| Compound | Symmetry | Case | Functional | Remark | Result | experiment |
|---|---|---|---|---|---|---|
| Ag2 Ge1 K2 S4 | #70 | (001) slab, 10.4 Å thick | DFT (LDA) | - | calculated smallest direct gap 2.003 eV | - |
| ordered Mg0.2Zn0.8O | #71 | - | TASK | - | calculated smallest direct gap 2.919 eV | Mg0.2Zn0.8O (alloy, Fm-3m): smallest direct gap = 4.73 eV (film, abstract says band gap) |
| B3 Ga1 N3 P1 | #156 | (11-20) slab, 7.2 Å thick | DFT (PBEsol) | - | calculated smallest direct gap 0.870 eV | - |
| SrAgBi | P4/nmm | (001) surface, 7.5 Å film | hybrid DFT (HSE06) | - | calculated smallest direct gap 0.150 eV | - |
| As3 Bi1 S6 | #11 | - | HSE12 | - | calculated smallest direct gap 1.747 eV; hole mass (harmonic mean over directions) 0.825 m_e | - |
| Ge3 Se1 Sn2 Te4 | #160 | (11-20) slab, 8.7 Å thick | hybrid DFT (HSE06) | - | calculated smallest direct gap 1.242 eV | - |
| ordered Mg0.4Zn0.6S | #119 | - | DFT (PBEsol) | - | calculated smallest direct gap 2.436 eV | - |
| BaZnCl4 | Pbcn | (001) surface, 6.8 Å film | HSE12 | - | calculated smallest direct gap 6.651 eV | - |
| Ba1 S1 Se1 | #63 | sheet, thickness of 3 layers | HSEsol | - | calculated smallest direct gap 2.029 eV | - |
| Al1 Ga1 S1 Se2 | #9 | (010) slab, 23.0 Å thick | hybrid DFT (HSE06) | - | calculated smallest direct gap 3.057 eV | - |
| Al1 Ga1 N5 Sc3 | #44 | (010) slab, 8.8 Å thick | hybrid DFT (HSE06) | - | calculated smallest direct gap 1.972 eV | - |
| Al1 As1 In4 Sb4 | #44 | (010) slab, 9.0 Å thick | vdW-DF | - | calculated smallest direct gap 0.756 eV | - |
| CoCl3 (cobalt(III) chloride) | #12 | sheet, thickness of 2 layers | GLLB-SC | - | calculated smallest direct gap 2.407 eV | - |
| Ga2 In1 Te3 | #12 | - | HSE06+D3 | - | calculated smallest direct gap 1.655 eV | - |
| TiS2 (titanium disulfide) | #12 | sheet, thickness of 2 layers | HSE06+D3(BJ) | - | calculated smallest direct gap 1.155 eV | - |
| B1 Ga3 In1 P5 | #160 | (11-20) slab, 7.6 Å thick | HISS | - | calculated smallest direct gap 2.191 eV | - |
| O4 Ra2 Zr1 | #139 | - | hybrid DFT (HSE06) | - | calculated smallest direct gap 4.760 eV | - |
| ordered Mg0.25Zn0.75O | #139 | (100) slab, 10.6 Å thick | hybrid DFT (HSE06) | - | calculated smallest direct gap 3.268 eV | Mg0.25Zn0.75O (alloy, P63mc): band gap = 3.83 eV (film, optical absorption) |
| MgC2 | P42/mnm | (100) surface, 15.7 Å film | rev-vdW-DF2 | - | calculated smallest direct gap 2.557 eV | - |
| SrAuP | - | (100) film, about 8 Å thick (on the ordered crystal's own axes), with Ag for the outermost Au | HSE12+SOC | doubtful: the gap is so narrow that the bands may be crossed or inverted | calculated smallest direct gap 0.124 eV | - |
| CdS | P42/mnm | - | N12-SX | - | calculated smallest direct gap 2.362 eV | CdS (greenockite, P63mc): band gap = 2.4 eV |
| As1 Ga2 In2 P3 | - | (11-20) film, roughly 10 angstroms thick, using the ordered phase's crystallographic axes, outermost arsenic atoms replaced by nitrogen | DFT (PBEsol) | - | calculated smallest direct gap 1.092 eV | - |
| HgPtCl6 | C2/m | sheet, 2 layers | HSE06+D3 | - | calculated smallest direct gap 2.540 eV | - |
| ZrS2I2 | C2/m | - | HISS+SOC | - | calculated smallest direct gap 2.509 eV; hole mass (harmonic mean over directions) 0.873 m_e | - |
| O3 Pb1 Rb2 | #62 | (110) slab, 7.9 Å thick | DFT (PBEsol) | - | calculated smallest direct gap 1.663 eV | - |
| In2AlP3 | Cm | (010) surface, 18.3 Å film | HSE12 | - | calculated smallest direct gap 2.431 eV | - |
| As2 In5 P2 Sb1 | #8 | (010) slab, 4.3 Å thick | HISS | - | calculated smallest direct gap 2.561 eV | - |
| YBr3 (yttrium bromide) | #148 | - | HSE06+D3(BJ) | - | calculated smallest direct gap 5.258 eV; hole mass (harmonic mean over directions) 1.073 m_e | - |
| P1 S3 Sn1 | #148 | sheet, thickness of 2 layers | HSEsol | - | calculated smallest direct gap 2.510 eV | - |
| Be1 Hg1 S2 | #31 | (100) slab, 3.7 Å thick | hybrid DFT (HSE06) | - | calculated smallest direct gap 3.493 eV | - |
| Li1 Se2 V1 | #160 | - | hybrid DFT (HSE06) | - | calculated smallest direct gap 0.877 eV | - |
| BeHg2Te3 | Cmc21 | (100) surface, 6.5 Å film | hybrid DFT (HSE06) | - | calculated smallest direct gap 2.056 eV | - |